| Compound | Space group | Case | Functional | Remark | Calculated E$_{gap}$ [eV] | experiment |
|---|---|---|---|---|---|---|
| Sr$_2$PI | #166 | on the lattice of Ca2PI | BLYP+D3(BJ) | - | 1.12 | - |
| NaN3 | R-3m | at 5 GPa | PBEsol+D3(BJ) | - | 3.73 | - |
| cubic BN | - | - | HSE06@PBE | - | 5.86 | band gap = 6.2 eV (zinc blende, soft x-ray emission spectroscopy) |
| wurtzite AlN | #186 | at 1.5 GPa | PBE0@PBE | - | 6.24 | AlN (P63mc) at ambient pressure: band gap = 6.28 eV |
| wurtzite BP | #186 | +3% uniaxial strain along [0001], other dimensions held | GW (G0W0@PBE) | - | 1.74 | unstrained BP (sphalerite): band gap = 2.1 eV (298 K, approximate) |
| cristobalite-type BAsO$_4$ | - | at 2.5 GPa | LDA | - | 4.52 | - |
| fluorite CdF$_2$ | - | +1.5% biaxial strain in the (001) plane | HSE06 | - | 5.12 | unstrained CdF2 (Fm-3m): band gap = 8.0 eV (approximate value) |
| TiNbTaAl$_5$ | #123 | - | revTPSS | - | 0.00 | - |
| RuIr | #123 | - | r2SCAN | - | 0.00 | - |
| NbTa$_2$ | #164 | - | PBE | - | 0.00 | - |
| Ta$_2$CSi | #25 | - | LDA | - | 0.00 | - |
| PbTiO$_3$ | #99 | - | GW (G0W0@PBEsol) | - | 3.55 | - |
| zinc blende ZnS | - | - | PBE+D3 | - | 2.36 | band gap = 3.7 eV (295 K, optical transmission) |
| body-centered tetragonal In | - | +1.5% biaxial strain in the (110) plane | r2SCAN | - | 0.00 | unstrained In (I4/mmm): band gap = 0 eV (a metal, no gap) |
| In$_2$GaN$_3$ | #164 | - | HSE03 | - | 1.33 | - |
| Au$_2$S | #224 | +2% biaxial strain in the (001) plane | GW (G0W0@PBE) | - | 2.28 | - |
| A-La$_2$O$_3$ | - | at 4 GPa | HSE06@PBE | - | 5.68 | La2O3 (P-3m1) at ambient pressure: band gap = 5.4 eV (single crystal, optical absorption edge) |
| wurtzite InP | P63mc | - | PBE | - | 0.50 | InP (P63mc): band gap = 1.42 eV (nanostructure, 300 K, photoluminescence) |
| NaNSiO | #160 | - | MS2 | doubtful: the gap is so narrow that the bands may be crossed or inverted | 0.11 | - |
| KTlO$_2$ | #166 | - | PBE0@PBE | - | 2.75 | - |
| Ga$_2$CS | #194 | - | LDA | - | 0.00 | - |
| SnSi3 | P-4m2 | - | PW91 | - | 0.25 | - |
| TiCu2Pt | Fm-3m | - | PBEsol | - | 0.00 | - |
| LiCdP | #216 | on the lattice of LiZnP | GW (G0W0@PBE) | - | 1.58 | unstrained LiCdP (half-Heusler, F-43m): band gap = 1.3 eV |
| diamond cubic Si | #227 | at 4.5 GPa | GW (G0W0@PBE) | - | 0.99 | Si (diamond, Fd-3m) at ambient pressure: band gap = 1.14 eV |
| NaLi$_3$I$_4$ | #221 | - | PBEsol | - | 4.04 | - |
| B3 AlAs | - | at 4 GPa | LDA | - | 1.47 | AlAs (F-43m) at ambient pressure: band gap = 2.17 eV (298 K) |
| AlBP$_2$ | #156 | +3% uniaxial strain along [1-100] | HSE06 | - | 0.98 | - |
| In4SbAs3 | P-43m | - | PBEsol | - | 0.00 | - |
| TiSiC$_2$ | #115 | - | PBEsol | - | 0.36 | - |
| 2H-MoSSe | #186 | +1% biaxial strain in the (0001) plane | HSE06@PBE | - | 1.20 | MoSSe (P3m1): optical gap = 1.78 eV (film, 1 layer, 0 K, photoluminescence of the neutral exciton) |
| YNiSb | F-43m | at 3 GPa | GW (G0W0@PBE) | - | 0.90 | - |